Calculated properties

* CuCrTiS4 (Ima2): r2SCAN meta-GGA net spin moment 0.43 Bohr magnetons per atom
* Zr2FeB2 (P4/mbm, #127), +1.2% shear deformation between [001] and [100]: WC net spin moment 0.05 Bohr magnetons per atom
* Sr3Mo2CoO9 (Cmcm): r2SCAN meta-GGA net spin moment 0.05 Bohr magnetons per atom
* LiFeAs2O7 (C2, #5): GGA-PBE net spin moment 0.45 Bohr magnetons per atom
* Al5Co2MnPtIr (Pm, #6): TPSS net spin moment 0.04 Bohr magnetons per atom
* TiW2AlCo8 (P3m1): GGA-PBEsol net spin moment 0.28 Bohr magnetons per atom
* MnFe3 (P4/mmm, #123), +2% (100) biaxial strain: GGA-PBEsol net spin moment 1.81 Bohr magnetons per atom
* BaFeO3 (Pm-3m, #221), AFM stacking of FM (001) layers: HSE06 hybrid DFT net spin moment 0.00 Bohr magnetons per atom [experiment: BaFeO3 (cubic perovskite, Pm-3m): saturation moment per atom = 0.7 μB (powder, in a saturating field, magnetisation)]
* Hf3Co3Ge2Si (P-6, #174): GGA-PBEsol (remark: doubtful) net spin moment 0.03 Bohr magnetons per atom
* MgFeO2 (P4/mmm, #123): GGA-PBEsol net spin moment 0.70 Bohr magnetons per atom
* SrMnCoAs2 (I-4m2, #119), -0.8% (001) biaxial strain: GGA-PBEsol (remark: doubtful) net spin moment 0.28 Bohr magnetons per atom
* Mn2Sb2Te5 (P-3m1, #164), [11-20] axis strained uniaxially by +0.75%: PBE+D3(BJ) net spin moment 1.07 Bohr magnetons per atom
* Na2Ti2Sb2O (I4/mmm, #139), +3.6% (110) biaxial strain: r2SCAN meta-GGA net spin moment 0.12 Bohr magnetons per atom
* CoMnSSe (R3m): GGA-PBEsol net spin moment 0.26 Bohr magnetons per atom
* NiAl (R-3m), on the lattice of NiPt: DFT-LDA net spin moment 0.00 Bohr magnetons per atom
* gaspéite (NiCO3), +1% biaxial strain parallel to (0001), zero out-of-plane strain: r2SCAN meta-GGA net spin moment 0.00 Bohr magnetons per atom
* Ta3Mn3Sb2 (Pmm2, #25), -2.4% (010) biaxial strain: GGA-PBE net spin moment 0.67 Bohr magnetons per atom
* Ca2TiCrO6 (P4/mmm, #123), at 12 GPa: r2SCAN meta-GGA net spin moment 0.20 Bohr magnetons per atom
* Nb2TiVO8 (Cm, #8): HSE06 hybrid DFT net spin moment 0.17 Bohr magnetons per atom
* Co3Mn2S2 (R-3m, #166), -4.5% (0001) biaxial strain: WC net spin moment 1.01 Bohr magnetons per atom
* MnPtSb (P4_2/mmc, #131): GGA-PBEsol net spin moment 1.46 Bohr magnetons per atom [experiment: MnPtSb (F-43m): saturation moment per atom = 1.38 μB]
* Fe2AsBr (P-6m2, #187), AFM stacking of FM (10-10) layers: optB88-vdW net spin moment 0.00 Bohr magnetons per atom
* Sr2SnFeO6 (Fm-3m, #225): HSE06 hybrid DFT net spin moment 0.40 Bohr magnetons per atom
* ZnNi2O4 (I41/a): PBE+U net spin moment 0.29 Bohr magnetons per atom
* rutile VO2: revPBE net spin moment 0.33 Bohr magnetons per atom
* Pb2TiVS6 (Pmm2, #25), +1.6% (001) biaxial strain: HSE06 hybrid DFT net spin moment 0.10 Bohr magnetons per atom
* BaVO3 (Pm-3m, #221): GGA-PBE net spin moment 0.07 Bohr magnetons per atom
* Lu6Ni8Zn15 (Fm-3m, #225): GGA-PBE net spin moment 0.00 Bohr magnetons per atom
* RhCo11 (Pmm2, #25), +4.5% (100) biaxial strain: GGA-PBEsol net spin moment 1.54 Bohr magnetons per atom
* WCrO4 (Cmmm, #65), [001] axis strained uniaxially by +1.5%: GGA-PBE net spin moment 0.00 Bohr magnetons per atom
* Sr2RuTaO6 (P4/mmm, #123), +2.25% strain along the [110] axis, no transverse cell relaxation: DFT-LDA net spin moment 0.09 Bohr magnetons per atom
* CuZnCl4 (P-4m2): PBE+D3(BJ) net spin moment 0.15 Bohr magnetons per atom